| crystal | symmetry | system | theory | remark | computed band gap [eV] | lab value |
|---|---|---|---|---|---|---|
| 1T-silicon ditelluride | - | (0001) plane strained biaxially by +2.4% | M06-SX | - | 0.0 | - |
| GaS (gallium(II) sulfide) | #160 | - | r2SCAN+D3(BJ) | - | 1.9 | GaS (3-layer polytype, R3m): band gap 2.53 eV (nanostructure, optical) |
| InGa2Al3As6 | #156 | - | SOGGA | - | 0.5 | - |
| SrHg2 | #65 | - | HSE | - | 0.0 | - |
| BeMg4Se3Te2 | #44 | - | DD-r2SCANH | - | 3.6 | - |
| CaBi2HfO6 | #146 | (0001) in-plane biaxial strain of -3.6%, no out-of-plane cell relaxation | GW (G₀W₀@r2SCAN) | - | 4.4 | - |
| ZnTe (zinc telluride) | #136 | - | DFT-LDA | - | 1.1 | ZnTe (zincblende, F-43m): band gap 2.3 eV |
| Ba2Te2SeS | #1 | (001) plane strained biaxially by -1.2% | GGA-PBEsol | doubtful: the gap is so narrow that the bands may be crossed or inverted | 0.1 | - |
| In2Ga5P3As4 | #160 | - | HISS | - | 1.7 | - |
| Mg2Hg2Se3Te | #160 | (11-20) plane strained biaxially by +2% | HSE | - | 0.7 | - |
| rocksalt tantalum carbide | #225 | +2.25% shear deformation between [001] and [110] | HSE | - | 0.0 | - |
| Cs2LiLuCl6 | Fm-3m | - | HSE | - | 6.8 | - |
| N2S3O | #9 | under 2 GPa | HSE06+D3(BJ) | - | 3.0 | - |
| MoCl6 | #162 | under 2 GPa | LDA (VWN) | - | 0.9 | - |
| Ga2O3 (gallium oxide) | #206 | under 1.5 GPa | DFT-LDA | - | 2.6 | Ga2O3 (beta, monoclinic, C2/m) at ambient pressure: band gap 4.6 eV (powder, 300 K, diffuse reflectance) |
| Sr2OBr2 | Ibam | - | HSE | - | 4.7 | - |
| LiSe8 | #2 | - | HISS | - | 0.0 | - |
| LuAu4Sn | #191 | - | TASK | - | 0.0 | - |
| In4Ga2N3As3 | P3m1 | - | DFT-LDA | - | 0.0 | - |
| SrPb5Te6 | #12 | under 1.5 GPa | SCAN+rVV10 | - | 1.2 | - |
| BaLaPd2Sb2 | #164 | - | vdW-DF3-opt1 | - | 0.0 | - |
| MgPbGeO4 | #26 | using the CdPbGeO4 cell parameters | HSE | - | 0.8 | - |
| CuCdAs | #186 | - | r²SCAN | - | 0.0 | - |
| Ba2PoTe | #123 | - | optPBE-vdW | - | 1.6 | - |